Tl4PbTe3 (I4/mcm): calculated and measured properties

Lattice constant a: calculated: rVV10 9.03 Å; r²SCAN 8.959 Å; LDA 8.638 Å; revPBE 9.117 Å; vdW-DF3-opt2 8.873 Å; r2SCAN+rVV10 8.87 Å; PBE 8.992 Å; HSE06 8.928 Å; optB86b-vdW 8.876 Å; PBE0 8.94 Å; PBEsol 8.752 Å; r2SCAN-L 9.005 Å; vdW-DF2 9.356 Å; RPBE 9.169 Å | expt.: 8.841 Å (tetragonal); 8.856 Å (tetragonal); 8.84 Å (tetragonal)
Lattice constant c: calculated: MS2 13.03 Å; BLYP 14.19 Å; PBEsol 13.04 Å; PBE 13.48 Å; PBE+D3 13.13 Å; revPBE 13.77 Å; rev-vdW-DF2 13.24 Å; LDA 12.85 Å; SCAN 13.26 Å; HSE06 13.35 Å; optB88-vdW 13.36 Å; r²SCAN 13.32 Å; PBE0 13.38 Å; HSEsol 13.05 Å | expt.: 13.085 Å (tetragonal); 13.06 Å (tetragonal); 13.056 Å (tetragonal, X-ray diffraction)
Band gap: calculated: r2SCAN with spin-orbit coupling, on the r2SCAN+rVV10 structure 0.08 eV; GLLB-SC, on the r2SCAN+rVV10 structure 0.57 eV; PBEsol with ACBN0's U's, on the r2SCAN+rVV10 structure 0.28 eV; PBEsol 0.00 eV; r2SCANh, on the r2SCAN+rVV10 structure 0.69 eV; AM05 0.00 eV; r²SCAN 0.45 eV; PBE 0.14 eV; PBE+D3 0.00 eV; r2SCAN+rVV10, corrected for spin-orbit coupling 0.07 eV; PBE0, on the r2SCAN+rVV10 structure 0.90 eV; BEEF-vdW 0.33 eV; HSE06 0.37 eV; LDA 0.00 eV | expt.: 0.19 eV (tetragonal, single crystal, ellipsometry / UV-vis diffuse reflectance)
Debye temperature: calculated: r2SCAN+rVV10 146 K | expt.: 120 K (polycrystal)
Volume: calculated: r²SCAN 33.4 Å³/atom; r2SCANh 33.38 Å³/atom; PBEsol 31.12 Å³/atom; HSEsol 31.47 Å³/atom; HSE06 33.25 Å³/atom; SCAN 32.78 Å³/atom; PBE0 33.41 Å³/atom; BEEF-vdW 35.67 Å³/atom; vdW-DF3-opt2 32.46 Å³/atom; r2SCAN+D4 32.83 Å³/atom; PBE+D3 32.01 Å³/atom; revPBE 35.77 Å³/atom; LDA 29.96 Å³/atom; PBE 34.06 Å³/atom | expt.: 31.96 Å³/atom (diffraction)
Density: calculated: r2SCANh 8.75 g/cm³; r²SCAN 8.747 g/cm³; r2SCAN+rVV10 9.04 g/cm³; PBE 8.58 g/cm³ | expt.: 9.161 g/cm³ (tetragonal, calculated from measured lattice parameters, X-ray); 9.07 g/cm³ (tetragonal, experimental density)